Simulation summary

zinc-blende GaN in F-43m
functional: PET-MAD-S 1.6 (machine-learned potential)
average volume per atom: 11.4 A^3/atom
expt.: GaN (P63mc): volume 11.52 Å³/atom (diffraction)

spinel zinc gallium oxide in Fd-3m, -1% uniaxial strain along [111]
functional: GFN1-xTB (tight binding)
average volume per atom: 11.6 A^3/atom